{"compound": "orthorhombic InAlAsSb", "space_group": "Pmmn, No. 59", "method": "r²SCAN-L", "density of states within about 0.2 eV of the Fermi level [states/eV per atom]": 0.359}
{"compound": "tetragonal V5S4", "space_group": "I4/m, No. 87", "method": "r2SCAN", "formation energy [eV per atom]": -1.1}
{"compound": "tetragonal MgCdSi2P4", "space_group": "I-4, No. 82", "method": "r²SCAN+rVV10", "volume [Å³ per atom]": 21}
{"compound": "rhombohedral Gd2B", "space_group": "R-3m, No. 166", "method": "HSE06", "elastic constant C13 [GPa]": 23.05, "elastic constant C33 [GPa]": 64.25, "elastic constant C44 [GPa]": 25.31, "largest spin moment on one atom [μB]": 7.271, "Poisson's ratio (Hill average)": 0.309, "longitudinal speed of sound in a polycrystal [km/s]": 3.147}
{"compound": "monoclinic Ru3Zn2Si", "space_group": "P2/m, No. 10", "method": "r2SCAN", "lattice constant a [Å]": 4.215, "lattice constant b [Å]": 2.919, "lattice constant c [Å]": 6.699, "density [g/cm³]": 9.808, "mean distance to the nearest neighbour [Å]": 2.500, "mean distance from Si to its 8 nearest neighbours [Å]": 2.495}
{"compound": "AlFBrI", "space_group": "R3m", "method": "HSE06+D3", "theoretical band gap [eV]": 1.8}
{"compound": "tetragonal HfV2N", "space_group": "P4/nmm, No. 129", "method": "HSE06", "remark": "without LO-TO splitting", "highest zone-center phonon [cm⁻¹]": 532}
{"compound": "Cd2SnO4", "space_group": "Pbam", "system": "-1.2% biaxial strain in the (100) plane", "method": "PBEsol", "volume [Å³ per atom]": 12, "measured": "unstrained Cd2SnO4 (Pbam): volume = 12.51 Å³/atom (diffraction)"}
{"compound": "monoclinic FeCr2S4", "space_group": "C2/m, No. 12", "system": "at 12 GPa", "method": "HSE03", "theoretical band gap [eV]": 0.0}
{"compound": "rhombohedral SrGeF6", "space_group": "R-3, No. 148", "method": "PBEsol", "shear modulus (Hill average) [GPa]": 10.87, "Young's modulus (Hill average) [GPa]": 19.48, "elastic constant C11 [GPa]": 18.48, "elastic constant C12 [GPa]": -10.80, "elastic constant C13 [GPa]": 4.89}
{"compound": "orthorhombic Sc2WN4", "space_group": "Fddd, No. 70", "method": "PBEsol", "volume [Å³ per atom]": 13}
{"compound": "InSCl", "space_group": "P21/m", "method": "r²SCAN+D3(BJ)", "lowest optical phonon at the zone centre (negative if imaginary) [cm⁻¹]": 43.76}
{"compound": "trigonal RbK3Na2As2", "space_group": "P3m1, No. 156", "system": "-2% uniaxial strain along [11-20]", "method": "r2SCAN", "lowest optical phonon at the zone centre (negative if imaginary) [cm⁻¹]": 48.81}
{"compound": "rhombohedral CaCe2ZrO6", "space_group": "R-3, No. 148", "method": "MACE-MPA-0 (machine-learned potential)", "remark": "without LO-TO splitting", "highest zone-center phonon [cm⁻¹]": 559}
{"compound": "hexagonal GeSi3", "space_group": "P-6m2, No. 187", "system": "on the lattice of SnSi3", "method": "PBEsol", "theoretical smallest direct gap [eV]": 0.402}
{"compound": "cubic TiIrZnAl", "space_group": "F-43m, No. 216", "method": "r2SCAN", "remark": "doubtful", "mean lattice thermal conductivity at 300 K [W/(m K)]": 8.224, "mean lattice thermal conductivity at 300 K with a single isotope of each element [W/(m K)]": 8.449}
{"compound": "Ba2P", "space_group": "Fm-3m", "method": "HSE06", "bulk modulus [GPa]": 31}
{"compound": "orthorhombic CsRbLi2Cl4", "space_group": "Amm2, No. 38", "method": "PBEsol", "mean electronic relative permittivity": 2.603, "long-wavelength refractive index (mean over directions)": 1.613}
{"compound": "Cs2MgH4", "space_group": "I4/mmm", "system": "-0.8% uniaxial strain along [100]", "method": "LDA", "theoretical smallest direct gap [eV]": 2.954}
{"compound": "hexagonal NaAlAsH", "space_group": "P6_3mc, No. 186", "system": "+2% uniaxial strain along [11-20]", "method": "r2SCAN", "lattice constant a [Å]": 3.990, "lattice constant c [Å]": 10.75, "density [g/cm³]": 2.786, "mean distance to the nearest neighbour [Å]": 2.051, "shortest distance from Al to its first shell of neighbours [Å]": 1.655, "longest distance from Al to its first shell of neighbours [Å]": 1.655}
{"compound": "tetragonal Sc4Ti2MgZnN2", "space_group": "I4/mmm, No. 139", "method": "MACE-MPA-0 (machine-learned potential)", "lowest optical phonon at the zone centre (negative if imaginary) [cm⁻¹]": -31.83}
{"compound": "hexagonal BaPtCu4", "space_group": "P-6m2, No. 187", "method": "PET-OMAD-S (machine-learned potential)", "lowest optical phonon at the zone centre (negative if imaginary) [cm⁻¹]": 60.89}
{"compound": "CaSn2Sb", "space_group": "P4/mmm", "system": "-1.5% biaxial strain in the (001) plane", "method": "PBEsol", "remark": "doubtful", "mean Fermi velocity [10⁵ m/s]": 7.401, "energy relative to the unstrained cell [meV/atom]": 3.702}
{"compound": "orthorhombic Y2Sc2GaN5", "space_group": "Immm, No. 71", "method": "HSE06", "formation energy [eV per atom]": -1.5}